Within PBEsol, vacancy-ordered double perovskite PtCs2I6 (+0.75% (111) biaxial strain) is found to have a volume of 40.4 Å³ per atom. Experimentally, unstrained PtCs2I6 (Fm-3m) has a volume of 40.73 Å³/atom (diffraction). Within PBEsol, Ta2VSiC4 in P3m1 is found to have an elastic constant C33 of 339.4 GPa, an elastic constant C44 of 56.46 GPa, a Poisson's ratio (Hill average) of 0.337, a longitudinal speed of sound in a polycrystal of 6.226 km/s, a transverse speed of sound in a polycrystal of 3.089 km/s and an elastic Debye temperature of 447.9 K. B3Al5As3P5 in R3m was studied in PET-MAD-S 1.6 (machine-learned potential), where its volume equals 18.0 Å³ per atom. Within MS-B86bl, AlPd2Zr in P6_3/mmc, #194 is found to have a density of states within about 0.2 eV of the Fermi level of 0.614 states/eV per atom. BiSc4Se3 in Pmmm, #47 was studied in PET-OMat-S (machine-learned potential), where its bulk modulus equals 72 GPa. K2BaIrO5 in Immm (+0.5% biaxial strain in the (001) plane) was studied in r2SCAN, where its lattice constant a equals 3.865 Å, its lattice constant b equals 5.939 Å, its lattice constant c equals 12.55 Å, its density equals 5.624 g/cm³, its mean distance to the nearest neighbour equals 2.207 Å and its shortest distance from Ir to its first shell of neighbours equals 1.933 Å. Within SevenNet-l3i5 (machine-learned potential), Bi2RuLiO6 in R3, #146 (remark: not the ground state) is found to have a shear modulus (Hill average) of 30.45 GPa, a Young's modulus (Hill average) of 75.69 GPa, an elastic constant C11 of 122.3 GPa, an elastic constant C12 of 58.69 GPa, an elastic constant C13 of 15.26 GPa and an elastic constant C33 of 62.30 GPa. Within PET-OMat-S+D3(BJ) (machine-learned potential), C7H12Cl6N6O6 in C2, #5 (2 GPa) is found to have a volume of 10.9 Å³ per atom. In the lab, C7H12Cl6N6O6 (C2) at ambient pressure shows a volume of 12.30 Å³/atom (295 K, diffraction). Within PET-MAD-S 1.6 (machine-learned potential), PtLiBa in P4/nmm, #129 is found to have a formation energy of -0.67 eV per atom. Within r2SCAN+rVV10, SnBr2 in Pnma, #62 (under uniaxial strain of -1.5% in the [001] direction) is found to have an energy relative to the unstrained cell of 0.281 meV/atom and a uniaxial stress, positive in tension of -0.185 GPa. Rb2CaMgSb2 in Ima2 was studied in r2SCAN, where its formation energy equals -0.85 eV per atom. Within mBJ, AuRhO2 in R-3m (+3.6% shear strain between [1-100] and [0001]) is found to have a median energy of the optical transitions of 4.349 eV.